Simulation summary

NbSiC2 (P3m1) | MACE-MPA-0 (machine-learned potential) | elastic stiffness constant C11 240.7 GPa | elastic stiffness constant C12 108.0 GPa | elastic stiffness constant C13 98.29 GPa | elastic stiffness constant C33 265.4 GPa | elastic stiffness constant C44 -8.40 GPa
Rb2CuBiF6 (P4/mmm) | PET-MAD-S 1.6 (machine-learned potential) | shear modulus (VRH average) 19.10 GPa | Young's modulus E in the Hill approximation 49.75 GPa | elastic stiffness constant C11 126.8 GPa | elastic stiffness constant C12 29.36 GPa | elastic stiffness constant C13 22.69 GPa | elastic stiffness constant C33 38.38 GPa
Ga3AlAs4 (P-4m2) | DFT-PBE | cell parameter a 4.066 Å | c-axis length 11.46 Å | ρ_calc 4.696 g cm⁻³ | ⟨d_NN⟩ 2.485 Å
AgCrSeTe (R3m), -1.5% equibiaxial strain in (0001) | DFT-PBE | net magnetization 0.8 μ_B/atom
wurtzite GaSb, -3% equibiaxial strain in (10-10) | DFT-r2SCAN | cell volume per atom 28 Å³ per atom
LaAgO2 (R-3m), same cell size and shape as LuAgO2 | DFT-r2SCAN | directional harmonic mean hole mass ⟨1/m_h*⟩⁻¹ 0.597 mₑ
ScAlO3 (C2/m) | DFT (LDA) | directional harmonic mean hole mass ⟨1/m_h*⟩⁻¹ 2.041 mₑ
BaSrHfPbO6 (F-43m) | HSE06@PBE | computed band gap E_g 3.8 eV
NaLiS2 (P63/mmc) | PET-OMAD-S (machine-learned potential) | cell volume per atom 19 Å³ per atom
Ge3Si3N8 (Pm), -0.75% equibiaxial strain in (100) | PET-MAD-S 1.6 (machine-learned potential) | cell volume per atom 11 Å³ per atom
HfZr2TiO8 (I-42m), under uniaxial strain of +1% in the [110] direction | DFT-r2SCAN (remark: doubtful) | electron band mass 2.91 mₑ
Au4GaPb (R3) | DFT-PBEsol | electronic density of states near the Fermi level (within about 0.2 eV) 0.371 states/eV per atom
Co2RhAl (Immm) | PET-OMat-S (machine-learned potential) | cell volume per atom 12 Å³ per atom
orthorhombic tridymite (SiO2) (C2221), under uniaxial strain of +1% in the [010] direction | HSE06@PBE | computed band gap E_g 7.3 eV; vs measured: unstrained SiO2 (amorphous, fused silica): band gap = 8.7 eV
WMoS4, 2D sheet, in-plane strain: -0.5%, biaxial | DFT-PBE | lowest optical phonon frequency at Γ (imaginary shown as negative) 142.8 cm^-1
VNbO4 (P-421m), spins alternating (100) planes | rSCAN (remark: doubtful: it includes the strain energy of another functional's geometry) | relative energy vs. FM start 233.5 meV per V atom
Ti3Ru2Al3 (Pmm2), -0.8% uniaxial strain along [100] | DFT-PBE | cell parameter a 3.151 Å | unit-cell edge length b 4.356 Å | c-axis length 8.759 Å | ρ_calc 5.893 g cm⁻³ | ⟨d_NN⟩ 2.622 Å | shortest Al–neighbor distance in the first coordination shell 2.547 Å
Mg2STe (R3m) | MACE-MPA-0 (machine-learned potential) | cell volume per atom 29 Å³ per atom
SnSiGe2 (P3m1) | DFT-PBEsol | cell volume per atom 26 Å³ per atom
MoSO6 (Pmn21), at 1 GPa | rev-vdW-DF2 | cell parameter a 3.075 Å | unit-cell edge length b 16.54 Å | c-axis length 4.135 Å | ρ_calc 3.537 g cm⁻³ | ⟨d_NN⟩ 1.637 Å | shortest Mo–neighbor distance in the first coordination shell 1.695 Å
ZrTaTi2Si4 (Pmmm) | optB86b-vdW | cell volume per atom 16 Å³ per atom
CoCl2 (P-3m1) | rev-vdW-DF2 | cell volume per atom 20 Å³ per atom; vs measured: CoCl2 (R-3m): volume = 21.09 Å³/atom (diffraction)
In3AlB2P6 (Cm) | DFT-PBE | formation enthalpy 0.0 eV atom⁻¹
willemite-II Si3N4 (I-43d), +3% biaxial strain in the (001) plane | DFT-PBE | ρ_calc 3.314 g cm⁻³ | ⟨d_NN⟩ 1.770 Å | shortest N–neighbor distance in the first coordination shell 1.770 Å | maximum first-shell bond length around nitrogen 1.781 Å | strain perpendicular to the (001) plane -2.955 %; vs measured: unstrained Si3N4 (amorphous): density = 3.1 g/cm³
TaAs (P-6m2) | DFT-PBEsol | electronic density of states near the Fermi level (within about 0.2 eV) 0.144 states/eV per atom | shear modulus (VRH average) 114.5 GPa | Young's modulus E in the Hill approximation 285.5 GPa | elastic stiffness constant C11 263.7 GPa | elastic stiffness constant C12 108.7 GPa | elastic stiffness constant C13 155.6 GPa
NiAl (Pnma) | DFT-PBEsol | electronic density of states near the Fermi level (within about 0.2 eV) 0.384 states/eV per atom
hexagonal antiperovskite NaBa3N, -3% equibiaxial strain in (10-10) | DFT-PBEsol | computed band gap E_g 0.0 eV; vs measured: unstrained NaBa3N (P63/mmc): band gap = 0 eV (metallic, no gap)
RuIn3 (P42/mnm), +3% uniaxial deformation along [001], cell otherwise fixed | DFT-PBEsol (remark: doubtful: the gap is so narrow that the bands may be inverted) | electron band mass 0.64 mₑ
Ca2ScTaO6 (P4/mmm) | DFT-PBEsol | lowest optical phonon frequency at Γ (imaginary shown as negative) -135.1 cm^-1
PbSiS4 (P-4m2) | r2SCAN+rVV10 | directional harmonic mean hole mass ⟨1/m_h*⟩⁻¹ 1.132 mₑ | shear modulus (VRH average) 16.25 GPa | Young's modulus E in the Hill approximation 41.66 GPa | elastic stiffness constant C11 128.2 GPa | elastic stiffness constant C12 0.41 GPa
ScAuZn (Cmcm), same cell size and shape as ScPdZn | r2SCAN+rVV10 | electronic density of states near the Fermi level (within about 0.2 eV) 0.389 states/eV per atom
vacancy-ordered double perovskite Cs2TeCl6 (Fm-3m), -1% biaxial strain in the (001) plane | DFT-PBEsol | lowest optical phonon frequency at Γ (imaginary shown as negative) 42.33 cm^-1 | direction-averaged optical dielectric constant 3.429 | polarization-averaged long-wavelength refractive index 1.852 | double refraction (n_e − n_o) -0.001